Computed values

PET-OMAD-S (machine-learned potential) predicts that tetragonal B3As2Sb (No. 119) has an elastic constant C44 of 104.0 GPa, a Poisson's ratio (Hill average) of 0.204, a Vickers hardness (empirical estimate) of 13.38 GPa, a longitudinal speed of sound in a polycrystal of 6.509 km/s, a transverse speed of sound in a polycrystal of 3.968 km/s and an elastic Debye temperature of 529.7 K.

r²SCAN+SOC predicts that hexagonal niobium molybdenum ruthenium carbide (NbMoRuC) (No. 187) (remark: doubtful: it includes the strain energy of another functional's geometry) has a formation energy of -0.20 eV per atom.

Tersoff (force field) gives wurtzite zinc oxide (+1.6% biaxial strain in the (0001) plane, other dimensions held) an energy relative to the unstrained cell of 5.991 meV/atom and a mean in-plane stress, positive in tension of 4.929 GPa.

PET-MAD-S 1.6 (machine-learned potential) gives tetragonal aluminum phosphate (No. 82) (at 12 GPa) a mean lattice thermal conductivity at 300 K of 15.68 W/(m K), a lattice thermal conductivity across the c axis at 300 K of 14.23 W/(m K), a lattice thermal conductivity along the c axis at 300 K of 18.58 W/(m K) and a mean lattice thermal conductivity at 300 K with a single isotope of each element of 15.70 W/(m K).

As measured, InGaO3 (β-Ga2O3 type, C2/m) at ambient pressure has a band gap of 3.3 eV (approximate). HSE06@PBE predicts that hexagonal InGaO3 (P63/mmc) (at 3 GPa) has a calculated smallest direct gap of 3.516 eV.

GW (G₀W₀@PBE) gives layered LiRhO2 (R-3m) a calculated band gap of 2.63 eV.

Measurements on unstrained Ag (Fm-3m) find an electron–phonon coupling constant of 0.1 (point-contact (transport-like) lambda, free-electron model, point-contact spectroscopy). PBEsol predicts that 2H-silver (+3% uniaxial strain along [1-100]) has a lowest optical phonon at the zone centre (negative if imaginary) of 69.22 cm⁻¹, an electron-phonon coupling constant λ of 0.147 and an electrons' mean free path at 300 K of 43.27 nm.

vdW-DF-cx predicts that rhombohedral yttrium scandium indium nitride (YScIn2N4) (No. 160) has a volume of 12.9 Å³ per atom.

MACE-MPA-0 (machine-learned potential) gives tetragonal molybdenum tantalum niobium carbide (MoTaNbC3) (No. 107) a bulk modulus of 348 GPa.

As measured, YN (Fm-3m) has a volume of 14.50 Å³/atom (diffraction). LDA gives rocksalt yttrium nitride (No. 225) a volume of 13.9 Å³ per atom.

TASK gives trigonal ZrSiC2 (No. 156) (remark: doubtful) an electron effective mass of 0.26 electron masses.

RPBE predicts that D022 VAl3 (I4/mmm) (+3% biaxial strain in the (001) plane, other dimensions held) (remark: doubtful) has a density of states within about 0.2 eV of the Fermi level of 0.221 states/eV per atom.